DFT-PBEsol run on strontiofluorite (strontium fluoride), -1.5% (110) biaxial strain finished: atomic volume = 16 A^3/atom [experiment: unstrained SrF2 (Fm-3m): volume 15.54 Å³/atom (diffraction)]
DFT-PBEsol run on rock-salt scandium arsenide (space group Fm-3m), -1% (001) biaxial strain finished: atomic volume = 19 A^3/atom [experiment: unstrained ScAs (Fm-3m): volume 20.39 Å³/atom (diffraction)]
DFT-PBEsol run on 1T-platinum ditelluride finished: atomic volume = 24 A^3/atom [experiment: volume 24.43 Å³/atom (diffraction)]
PET-MAD-S 1.6 (machine-learned potential) run on magnesium oxide (MgO) (space group Fm-3m) finished: atomic volume = 9 A^3/atom [experiment: volume 9.35 Å³/atom (300 K, diffraction)]
rev-vdW-DF2 run on HfPdSi (space group F-43m) finished: atomic volume = 18 A^3/atom [experiment: HfPdSi (Pnma): volume 16.05 Å³/atom (diffraction)]
DFT-PBEsol run on Ca3SiN (space group Pm-3m) finished: atomic volume = 21 A^3/atom
PET-OMat-S (machine-learned potential) run on MgZnO2 (space group R3m), +1.5% uniaxial strain along [11-20] finished: atomic volume = 12 A^3/atom
DFT-PBEsol run on TiMo2CN2 (space group P-6m2) finished: atomic volume = 10 A^3/atom
DFT-PBEsol run on PtAlCu2 (space group I-4m2) finished: atomic volume = 13 A^3/atom
RPBE run on rock-salt niobium monocarbide (space group Fm-3m) finished: atomic volume = 11 A^3/atom [experiment: volume 11.16 Å³/atom (diffraction)]
LAK run on MoSb (space group P-6m2) finished: atomic volume = 20 A^3/atom
PET-OMAD-S (machine-learned potential) run on YGaN2 (space group P-4m2) finished: atomic volume = 14 A^3/atom
DFT-PBEsol run on scheelite-type strontium tungstate finished: atomic volume = 14 A^3/atom
PET-OMat-S (machine-learned potential) run on C54 TiSi2 (space group Fddd) finished: atomic volume = 14 A^3/atom [experiment: volume 14.14 Å³/atom (diffraction)]
DFT (LDA) run on LaCuAs2 (space group P4/nmm) finished: atomic volume = 20 A^3/atom
DFT-r2SCAN run on Ti2RuAl (space group P3m1) finished: atomic volume = 16 A^3/atom